MACE-MPA-0+D3(BJ) (machine-learned potential) predicts that CdBa2SeO6 (space group #225) (remark: without LO-TO splitting) has an ω_max(Γ) of 632 cm^-1.
DFT-PBEsol predicts that RhLaSi2 (space group #166) (remark: without LO-TO splitting) has an ω_max(Γ) of 327 cm^-1.
DFT-PBEsol gives CsI2 (space group #12) (+1% (100) biaxial strain) (remark: without LO-TO splitting) an ω_max(Γ) of 159 cm^-1.
DFT (r2SCAN) predicts that PbCl2 (space group #11) (+0.5% (100) biaxial strain) (remark: without LO-TO splitting) has an ω_max(Γ) of 192 cm^-1.
hybrid DFT (HSE06) predicts that Zn2HgMg2Te5 (space group #160) (remark: without LO-TO splitting) has an ω_max(Γ) of 283 cm^-1.
DFT-PBEsol predicts that SiO2 (space group #14) (remark: without LO-TO splitting) has an ω_max(Γ) of 1190 cm^-1. In experiments on SiO2 (rutile (stishovite), P42/mnm), the highest zone-centre phonon is 967 cm⁻¹ (Raman scattering).
DFT (LDA) gives β-Sn (under biaxial strain of +2% in the (110) plane, other dimensions fixed) (remark: without LO-TO splitting) an ω_max(Γ) of 127 cm^-1. As measured, unstrained Sn (beta-Sn, body-centred tetragonal, I41/amd) has a highest zone-centre phonon of 125.1 cm⁻¹ (300 K, Raman scattering).
DFT (r2SCAN) predicts that Cu2CaSiSe4 (space group #121) (remark: without LO-TO splitting) has an ω_max(Γ) of 411 cm^-1.
DFT-PBEsol gives CGe2Si5 (space group #156) (+2.25% shear, axes [11-20] and [1-100]) (remark: without LO-TO splitting) an ω_max(Γ) of 626 cm^-1.
DFT (r2SCAN) predicts that PtPdMg2Sr2Si4 (space group #21) (+2.25% (100) biaxial strain) (remark: without LO-TO splitting) has an ω_max(Γ) of 359 cm^-1.
DFT-PBEsol predicts that KRbBr2F2 (space group #63) (under biaxial strain of +3% in the (100) plane, other dimensions fixed) (remark: without LO-TO splitting) has an ω_max(Γ) of 277 cm^-1.
PET-MAD-S 1.6 (machine-learned potential) gives ZnSn2MgTe4 (space group #12) (remark: without LO-TO splitting) an ω_max(Γ) of 191 cm^-1.
DFT-PBEsol gives NbP2 (space group #12) (+2.4% [010] uniaxial strain) (remark: without LO-TO splitting) an ω_max(Γ) of 441 cm^-1.
SevenNet-0 (machine-learned potential) gives SnAuPd4 (space group #12) (remark: without LO-TO splitting) an ω_max(Γ) of 156 cm^-1.
DFT (LDA) gives PtHfBa2O6 (space group #225) (remark: without LO-TO splitting) an ω_max(Γ) of 817 cm^-1.
PET-MAD-S 1.6 (machine-learned potential) predicts that PtTeO4 (space group #82) (remark: without LO-TO splitting) has an ω_max(Γ) of 628 cm^-1.